Formula & Symmetry & Functional & Remark & Result & observed \\
\hline
TiP$_3$N$_6$ & Pca2$_1$ & r2SCAN+rVV10 & - & magnetic moment 0.00 μB/atom & - \\
OsReMo$_3$Ta$_3$ & Ia$\bar{3}$ & r²SCAN & - & volumetric mass density 15.40 g cm⁻³; E$_{hull}$ (compound itself excluded from the hull) 119 meV atom⁻¹; cohesion energy 7.29 eV/atom; D(E$_F$) 0.41 per eV per atom & - \\
NaBiAlOsO6 & R3 & HSE & - & ΔE$_f$ -1.64 eV/atom & - \\
FeWSi$_2$ & P2$_1$ & r²SCAN & the magnetic order is undecided & magnetic moment 0.22 μB/atom & - \\
ordered Sr$_{0.4}$Ca$_{0.6}$O & R$\bar{3}$m & r²SCAN & - & computed direct gap E$_g$^dir 4.14 eV & - \\
Cs5GeO3(NH)(NH2) & Pc & r²SCAN & - & magnetic moment 0.00 μB/atom & - \\
Na2HfS3 & Cmcm & HSE & - & magnetic moment 0.00 μB/atom & - \\
SnTl$_4$S$_3$ & P4/ncc & r2SCAN+rVV10 & - & volume 27.1 Å3/atom & volume 27.26 Å³/atom (diffraction) \\